Computed values

At the r2SCAN level, orthorhombic V$_{12}$Al$_3$Sb [Pmmm] shows a magnetic polarization J of 0.024 T and an electron spin polarisation at ε$_F$ of 0.0 %.

According to r2SCAN, triclinic NiInHfS$_3$ [P$\bar{1}$] has a magnetic polarization J of 0.094 T and an electron spin polarisation at ε$_F$ of -93 %.

At the r2SCAN+U+rVV10 level, rhombohedral RbKV$_2$Cl$_8$ [R$\bar{3}$] shows a magnetic polarization J of 0.13 T.

At the r2SCAN level, orthorhombic Ba$_4$Ni [Fdd2] shows a magnetic polarization J of 0.006 T and an electron spin polarisation at ε$_F$ of -34 %.

At the r2SCAN+U level, triclinic Eu$_2$CuGe$_4$O$_{12}$ [P$\bar{1}$] shows a magnetic polarization J of 0.59 T.

According to r2SCAN+U, tetragonal Mn$_2$AsO$_6$ [P4$_2$/mnm] has a magnetic polarization J of 0.94 T and an electron spin polarisation at ε$_F$ of 100 %.

According to r2SCAN, orthorhombic Cu$_3$O$_2$(SeO$_4$) [Cmc2$_1$] has a magnetic polarization J of 0.099 T and an electron spin polarisation at ε$_F$ of -100 %.

According to r2SCAN+rVV10, monoclinic C$_{13}$H$_{13}$CuN$_3$O$_3$ [P2$_1$] has a magnetic polarization J of 0.036 T.

According to r2SCAN, tetragonal Mg$_4$Zr$_3$ [I4/mmm] has a magnetic polarization J of 0.044 T and an electron spin polarisation at ε$_F$ of -8 %.

According to r2SCAN+U, monoclinic RbCeCr$_2$O$_8$ [C2/m] has a magnetic polarization J of 0.051 T.

According to r2SCAN, tetragonal Ca$_2$NpF$_8$ [I4/mmm] has a magnetic polarization J of 0.21 T.

At the r2SCAN level, LiLa4Cd3 [I4/mmm] shows a magnetic polarization J of 0.071 T and an electron spin polarisation at ε$_F$ of 24 %.

According to r2SCAN, monoclinic V$_2$Ni$_5$Pt$_5$ [C2/m] has a magnetic polarization J of 0.080 T and an electron spin polarisation at ε$_F$ of -48 %.

At the r2SCAN level, trigonal Mn$_2$Ga$_3$ [P$\bar{3}$m1] shows a magnetic polarization J of 0.96 T and an electron spin polarisation at ε$_F$ of -33 %.

According to r2SCAN+rVV10, C30H30CoF6N6O2 [P-1] has a magnetic polarization J of 0.049 T.

In the lab, W3Fe3N (Fd-3m) shows a saturation moment per atom of 0.326 μB (eta-6 carbide type, polycrystal, 5 K, SQUID magnetometry). At the r2SCAN level, eta-carbide-type W$_3$Fe$_3$N shows a magnetic polarization J of 1.09 T and an electron spin polarisation at ε$_F$ of 1 %.

Experiment gives Fe3S4 (Fd-3m) a net moment of 0.534 μB/atom (at 5 K, from the saturation magnetisation, on a powder of microcrystals). At the r2SCAN level, triclinic triiron tetrasulfide [P$\bar{1}$] shows a magnetic polarization J of 0.34 T and an electron spin polarisation at ε$_F$ of -21 %.

At the r2SCAN level, Hf2MnSi2 [P4/mbm] shows a magnetic polarization J of 0.37 T and an electron spin polarisation at ε$_F$ of -27 %.

According to r2SCAN+U, Mn2FeTi3(PO4)6 [R3] has a magnetic polarization J of 0.36 T.

According to r2SCAN, tetragonal Ti$_2$FeCo [P4/mmm] has a magnetic polarization J of 0.21 T and an electron spin polarisation at ε$_F$ of 53 %.

At the r2SCAN+rVV10 level, trigonal CsPuSnI$_6$ [P312] shows a magnetic polarization J of 0.13 T.

At the r2SCAN+U level, MnTi3Sn2(PO4)6 [R3] shows a magnetic polarization J of 0.12 T.

At the r2SCAN+U level, Ag2PbFeF8 [P2/m] shows a magnetic polarization J of 0.27 T.

At the r2SCAN level, tetragonal Ti$_{12}$In$_3$Al [P4/mmm] shows a magnetic polarization J of 0.68 T and an electron spin polarisation at ε$_F$ of 12 %.